{"formula": "trigonal LaAl3N4", "sg": "#152", "xc": "DFT-r2SCAN", "volume [Å³ per atom]": 12.3}
{"formula": "CaGaB3O7", "sg": "Cmme", "xc": "DFT-r2SCAN", "shear modulus [GPa]": 117, "Young's modulus [GPa]": 291}
{"formula": "trigonal ordered CdSe0.5S0.5(11-20)", "sg": "#156", "xc": "DFT-r2SCAN", "surface energy [J/m²]": 0.36}
{"formula": "α-quartz GeO2", "xc": "r²SCAN+rVV10", "volume [Å³ per atom]": 13.2, "measured": "volume 13.53 Å³/atom (diffraction)"}
{"formula": "orthorhombic Na2AuP", "sg": "#63", "xc": "DFT-HSE06", "energy above competing phases [meV/atom]": 7}
{"formula": "tetragonal GaP", "sg": "#136", "xc": "DFT-r2SCAN", "energy of formation [eV per atom]": -0.43, "measured": "GaP (zincblende, F-43m): formation enthalpy -100.2 kJ/mol (298 K)"}
{"formula": "orthorhombic Zn5O4F2", "sg": "#38", "xc": "DFT-r2SCAN", "net moment [μB per atom]": 0.00}
{"formula": "tetragonal Ga2MoO6", "sg": "#136", "xc": "DFT-r2SCAN", "density [g/cm³]": 5.93, "cohesive energy [eV/atom]": 5.16}
{"formula": "CaBi2", "sg": "Cmcm", "xc": "a learned potential", "height above the crystal of the lowest other structure that a search finds, as a learned potential, and not DFT, relaxes both [meV per atom]": 9}
{"formula": "monoclinic Ag4AsPS6", "sg": "#8", "xc": "TASK", "theoretical excess of the least direct gap over the band gap in TASK [eV]": 0.00}
{"formula": "tetragonal YTaIr2Sb2", "sg": "#122", "xc": "r²SCAN with the gap of HSE06, with independent particles", "film's extinction coefficient k at 365 nm": 2.63, "film's refractive index n at 365 nm": 4.40}
{"formula": "rhombohedral Rb7Na3Er4(IO3)F21", "sg": "#146", "xc": "the Bethe-Salpeter equation (on r²SCAN's bands)", "binding energy of the lowest singlet exciton by the Bethe-Salpeter equation [eV]": 2.152, "height of the lowest singlet exciton above the lowest triplet [meV]": 981.9, "best-polarised oscillator strength of the first bright exciton [per nm³]": 0.2, "total oscillator strength of the first bright exciton [per nm³]": 0.15, "separation of the lowest singlet from the first that isn't dark [meV]": 0.000, "height of the first bright exciton above the lowest singlet [meV]": 0.000}